compound; space group; case; functional; remark; calculated band gap [eV]; measured
MgZnO2; R-3m; -; HSE06@PBE; -; 4.17; Mg0.5Zn0.5O (alloy): band gap 4.5 eV (film)
monoclinic Zn2HgS2Se; Cm; -; PBEsol+D3(BJ); -; 0.98; -
rhombohedral As2STe2; R3m; -; HSE06@PBE; -; 0.46; -
tetragonal RhCo3Ni4Al8 intermetallic; P4/mmm; -1.2% uniaxial strain along [001]; DFT (LDA); -; 0.00; -
cubic AuPd3 intermetallic; Pm-3m; on the lattice of AuCu3; DFT-PBEsol; -; 0.00; -
Al3P2As; P3m1; -3.6% uniaxial strain along [0001]; HSE06@PBE; -; 1.92; -
trigonal ordered Sc0.5Al1.5YN3; P3m1; -; DFT-PBEsol; -; 2.37; -
hexagonal ordered Mo0.5W0.5PCl; P-6m2; on the lattice of MoWP2Br2; PBE+D3(BJ); -; 0.00; -
trigonal MoNiP2 (molybdenum nickel phosphide); P-3m1; -; DFT-PBE; -; 0.00; -
Sc4Co7Ge6; Im-3m; -0.8% uniaxial strain along [111]; DFT (r2SCAN); -; 0.00; -
β-Nb3Br8; -; -; PBE+D3(BJ); doubtful: the gap is so narrow that the bands may be crossed or inverted; 0.06; optical gap 0.37 eV (layer-dimerized low-temperature phase, single crystal, FTIR transmission spectroscopy)
monoclinic Na2CO3; -; +2.4% biaxial strain in the (001) plane, other dimensions held; PBE0@PBE; -; 6.26; -